Calculated properties

crystal; space group; method; result; experiment
tetragonal K4CrO5; #79; r2SCAN shifted to the HSE06 gap; "n_o(589 nm) 2.15; n (E ∥ c, λ = 589 nm) 1.83"; -
triclinic Li3Nb4O12; #1; r2SCAN shifted to the HSE06 gap; "principal refractive index at 589 nm (axis inclined 61° to c) 2.35; refractive index at 589 nm in a direction 47° from the b axis 2.36; n (λ = 589 nm, E at 31° to a) 2.57"; -
orthorhombic K2ZnGeO4; #29; r2SCAN shifted to the HSE06 gap; "n_a(589 nm) 1.70; refractive index at 589 nm for light polarized along b 1.70; n (E ∥ c, λ = 589 nm) 1.71"; -
C4H4O2N2; P-1; r2SCAN+rVV10 shifted to the HSE06 gap; "principal refractive index at 589 nm (axis inclined 26° to c) 1.48; n (λ = 589 nm, E at 38° to a) 1.91; refractive index at 589 nm in a direction 42° from the b axis 2.11"; -
monoclinic C6H10Cl6N4Sn; #14; r2SCAN+rVV10 shifted to the HSE06 gap; "n (E ∥ c, λ = 589 nm) 1.68; RI (589 nm, ⊥ bc plane) 1.83; refractive index at 589 nm for light polarized along b 1.84"; -
tetragonal HgGaAlSe4; #82; r2SCAN+rVV10 shifted to the HSE06 gap; "n_o(589 nm) 2.91; n (E ∥ c, λ = 589 nm) 2.82"; -
rhombohedral Cs2K2HgAs2; #166; r2SCAN+rVV10 shifted to the HSE06 gap; "n_o(589 nm) 2.50; n (E ∥ c, λ = 589 nm) 4.01"; -
triclinic GaTeSe2; #1; r2SCAN+rVV10 shifted to the HSE06 gap; "n (λ = 589 nm, E at 47° to a) 2.83; principal refractive index at 589 nm (axis inclined 28° to c) 3.53; refractive index at 589 nm in a direction 13° from the b axis 3.72"; -
tetragonal Ba3PbCl4F4; #99; r2SCAN shifted to the HSE06 gap; "n_o(589 nm) 1.82; n (E ∥ c, λ = 589 nm) 1.80"; -
Rb2MgPaSe4; P2/m; r2SCAN+rVV10 shifted to the HSE06 gap; "principal refractive index at 589 nm (axis inclined 36° to c) 2.19; refractive index at 589 nm for light polarized along b 2.31; n (λ = 589 nm, E at 19° to a) 2.36"; -
monoclinic Na2VO(P2O7); #14; r2SCAN+U shifted to the HSE06 gap; "principal refractive index at 589 nm (axis inclined 27° to c) 1.62; n (λ = 589 nm, E at 36° to a) 1.69; refractive index at 589 nm for light polarized along b 1.70"; -
monoclinic C23H15BrO; #4; r2SCAN+rVV10 shifted to the HSE06 gap; "principal refractive index at 589 nm (axis inclined 46° to c) 1.90; refractive index at 589 nm for light polarized along b 2.13; n (λ = 589 nm, E at 23° to a) 2.39"; -
CeVO4F; C2/m; r2SCAN shifted to the HSE06 gap; "refractive index at 589 nm for light polarized along b 2.15; n (λ = 589 nm, E at 17° to a) 2.22; principal refractive index at 589 nm (axis inclined 34° to c) 2.29"; -
K2InVBr6; P-1; r2SCAN+U+rVV10 shifted to the HSE06 gap; "refractive index at 589 nm in a direction 46° from the b axis 1.18; refractive index at 589 nm nearly normal to the bc plane 1.94; principal refractive index at 589 nm (axis inclined 42° to c) 2.11"; -
PbGaCl3; C2/m; r2SCAN+rVV10 shifted to the HSE06 gap; "n (λ = 589 nm, E at 3° to a) 2.15; refractive index at 589 nm for light polarized along b 2.17; refractive index at 589 nm nearly normal to the ab plane 2.19"; -
C4H8Li2O8; P-1; r2SCAN+rVV10 shifted to the HSE06 gap; "refractive index at 589 nm in a direction 20° from the b axis 1.54; refractive index at 589 nm nearly normal to the ab plane 1.57; n (λ = 589 nm, E at 10° to a) 1.60"; -
rhombohedral Fe2SiO4; #148; r2SCAN+U shifted to the HSE06 gap; "n_o(589 nm) 1.99; n (E ∥ c, λ = 589 nm) 1.96"; "Fe2SiO4 (fayalite, Pnma): refractive index = 1.88 (at 589 nm, single value for birefringent crystal); Fe2SiO4 (olivine, Pnma): refractive index = 1.865 (at 589 nm, mean index)"
orthorhombic Cs2RbPdO2; #58; r2SCAN+rVV10 shifted to the HSE06 gap; "n_a(589 nm) 1.74; refractive index at 589 nm for light polarized along b 2.07; n (E ∥ c, λ = 589 nm) 1.88"; -
monoclinic KAmSiS4; #4; r2SCAN+rVV10 shifted to the HSE06 gap; "refractive index at 589 nm nearly normal to the ab plane 2.22; refractive index at 589 nm for light polarized along b 2.44; n (λ = 589 nm, E at 3° to a) 2.61"; -
monoclinic CsNaWS4; #11; r2SCAN+rVV10 shifted to the HSE06 gap; "principal refractive index at 589 nm (axis inclined 45° to c) 2.40; n (λ = 589 nm, E at 25° to a) 2.41; refractive index at 589 nm for light polarized along b 2.44"; -
monoclinic Pb2ZrTiO6; #9; r2SCAN shifted to the HSE06 gap; "n (λ = 589 nm, E at 31° to a) 2.39; principal refractive index at 589 nm (axis inclined 32° to c) 2.47; refractive index at 589 nm for light polarized along b 2.49"; PbZr0.5Ti0.5O3 (alloy, P4mm): refractive index = 2.54 (film, ellipsometry at 633 nm)
orthorhombic PSI; #19; r2SCAN+rVV10 shifted to the HSE06 gap; "n_a(589 nm) 2.67; refractive index at 589 nm for light polarized along b 3.03; n (E ∥ c, λ = 589 nm) 2.37"; -
CsSrBiBr6; P312; r2SCAN shifted to the HSE06 gap+SOC; "n_o(589 nm) 1.98; n (E ∥ c, λ = 589 nm) 1.97"; -
NaBeScTe3; Cmcm; r2SCAN shifted to the HSE06 gap+SOC; "n_a(589 nm) 3.36; refractive index at 589 nm for light polarized along b 2.94; n (E ∥ c, λ = 589 nm) 3.57"; -